DFT results

crystal & symmetry & system & functional & result & experiment \\
\hline
B2 HgLa & - & - & r²SCAN & average volume per atom 29.9 Å³/atom & volume = 28.85 Å³/atom (diffraction) \\
ZnHgSeTe & P3m1 & (11-20) biaxial strain, ε = +1.5% & PET-OMat-S (machine-learned potential) & average volume per atom 30.6 Å³/atom & - \\
PtRu9 & P-6m2 & (10-10) biaxial strain, ε = -1.5% & GGA-PBEsol & average volume per atom 13.2 Å³/atom & - \\
CoNiRu & P3m1 & - & GGA-PBE & density of states N(E) averaged over approximately EF ± 0.4 eV 1.374 states/eV per atom; maximum atom-resolved spin moment 1.506 μ_B & - \\
Co2Ni2GeSi3 & Pm & - & GGA-PBE & density of states N(E) averaged over approximately EF ± 0.2 eV 0.371 states/eV per atom & - \\
TlSe & P63/mmc & (0001) biaxial strain, ε = +1% & r²SCAN & a-axis length 5.177 angstrom; c-axis lattice parameter 5.796 angstrom; volumetric mass density 6.995 g/cm^3; average nearest-neighbour interatomic distance 2.898 angstrom; minimum first-shell distance around Se 2.898 angstrom; longest Se bond length in the first coordination shell 2.989 angstrom & unstrained TlSe (tetragonal, I4/mcm): density = 8.2 g/cm³ \\
Ge2SSe & P21/m & +3.6% biaxial strain in the (001) plane, other dimensions held & rev-vdW-DF2 & theoretical minimum direct band gap 1.134 eV & unstrained Ge2SSe (alloy, Pnma): smallest direct gap = 1.38 eV (polarised absorption and photoreflectance) \\
Heusler SnCo2Ti & Fm-3m & at a pressure of 4.5 GPa & GGA-PBE & average volume per atom 13.7 Å³/atom & SnCo2Ti (Fm-3m) at ambient pressure: volume = 14.02 Å³/atom (diffraction) \\
SiGe & P63/mmc & - & GGA-PBEsol & density of states N(E) averaged over approximately EF ± 0.2 eV 0.364 states/eV per atom; average band velocity magnitude at EF 11.19 10⁵ m/s; arithmetic mean of the Voigt and Reuss shear moduli 27.72 GPa; Young's modulus E in the Hill approximation 74.75 GPa; energy relative to the P3m1 phase 247.4 meV/atom & - \\
Cd3Na2Te4 & P-43m & - & AM05 & harmonic mean of the directional hole effective masses 0.278 m0; arithmetic mean of the Voigt and Reuss shear moduli 8.19 GPa; Young's modulus E in the Hill approximation 22.52 GPa; elastic tensor component C11 41.22 GPa; elastic tensor component C12 24.51 GPa & - \\
Zr2CaBaO6 & Amm2 & at the lattice parameters of BaCaTi2O6 & GGA-PBEsol & average nearest-neighbour interatomic distance 2.041 angstrom; mean Zr-site bond distance (CN = 6) 1.975 angstrom & - \\
BaSiO3 & Amm2 & +2% biaxial strain in the (001) plane, other dimensions held & GGA-PBEsol & average nearest-neighbour interatomic distance 1.877 angstrom; minimum first-shell distance around O 1.622 angstrom; longest O bond length in the first coordination shell 1.786 angstrom & - \\